| Compound | Symmetry | System | Theory | Remark | Result | lab value |
|---|---|---|---|---|---|---|
| Zr5Ru3 | P4/mmm | on the lattice of Ti5Ru3 | LDA | - | calculated band gap 0.00 eV | - |
| half-Heusler PdTiGe | - | - | TASK | - | electron effective mass 1.17 m_e | - |
| Al2Cu2ScCa | P-3m1 | - | PBEsol | - | formation energy -0.34 eV/atom | - |
| LiLa5S8 | I-4 | - | r2SCAN | - | volume 23.7 Å³/atom | - |
| Zn5Sr | P6/mmm | - | LDA (VWN) | doubtful | density of states within about 0.2 eV of the Fermi level 0.361 states/eV per atom | - |
| ordered In0.5Al0.5N | R-3m | at 2.5 gigapascals | SCAN | - | calculated band gap 2.53 eV | In0.5Al0.5N (alloy, wurtzite, P63mc): optical gap 2.56 eV (film, sputtered on sapphire, degenerate n-type 10^20-10^21 cm-3, Burstein-Moss shifted) |
| AlIn2 | I4/mcm | - | PBEsol | - | resistivity at 300 K 9.7 μΩ cm | - |
| Zn2CdMgTe4 | R3m | - | r2SCAN | - | calculated band gap 1.59 eV | - |
| TaLaSr2Se6 | R-3 | - | r2SCAN | without LO-TO splitting | highest zone-center phonon 241 cm-1 | - |
| CdGeAsSb | Cc | +2% biaxial strain in the (100) plane | GAM | without LO-TO splitting | highest zone-center phonon 208 cm-1 | - |
| AlSiTe3 | C2/m | +1.5% biaxial strain in the (001) plane, other dimensions held | HSE06 | - | calculated smallest direct gap 1.810 eV | - |
| RhHgTlI6 | P312 | - | r2SCAN | - | electron effective mass 0.56 m_e | - |
| PdTa | P4/nmm | - | MS-PBEl | - | density of states within about 0.2 eV of the Fermi level 0.511 states/eV per atom; mean Fermi velocity 5.055 10⁵ m/s | - |
| GaTaAs | P4/nmm | - | r2SCAN | - | lattice constant a 3.543 Å; lattice constant c 8.061 Å; density 10.68 g/cm³; mean distance to the nearest neighbour 2.620 Å | - |
| AlAg2Ca2 | Immm | - | HSE12s | - | density of states within about 0.2 eV of the Fermi level 0.388 states/eV per atom | - |
| ZnO | - | - | HISS | - | calculated smallest direct gap 3.475 eV | band gap 3.3 eV (298 K) |
| Ge4SF6 | R3 | at 6 GPa | HSE06+D3(BJ) | doubtful: it relaxed to a cell whose proportions differ from the given one's by over 8% | calculated smallest direct gap 3.989 eV | - |
| PbSn2Si | I-42d | +2% uniaxial deformation along [110], cell otherwise fixed | AM05 | - | density of states within about 0.2 eV of the Fermi level 0.091 states/eV per atom | - |
| Zn2MgO3 | Cmc2_1 | - | PBEsol | - | calculated band gap 1.59 eV | Zn2MgO3 (alloy, P63mc): band gap 3.99 eV (film, optical transmission) |
| LiGeP | R3m | - | LDA | - | calculated smallest direct gap 1.338 eV | - |
| Al5TaTi2 | Pmmm | - | LDA | - | density of states within about 0.2 eV of the Fermi level 0.411 states/eV per atom | - |
| CoNi2Pd | R-3m | - | HSE06 | doubtful: the cells may be in different spin or electronic states, so their differences needn't come from the stated change | volume 13.1 Å³/atom | - |
| Pb2Ru | I4/mcm | in the RuSn2 lattice | SevenNet-l3i5 (machine-learned potential) | - | highest zone-centre vibration of the computed cell 173.1 cm⁻¹ | - |
| SiC | Pnnm | - | GW (G0W0 from HSE06) | - | calculated band gap 1.16 eV | SiC (2H, P63mc): band gap 3.2 eV |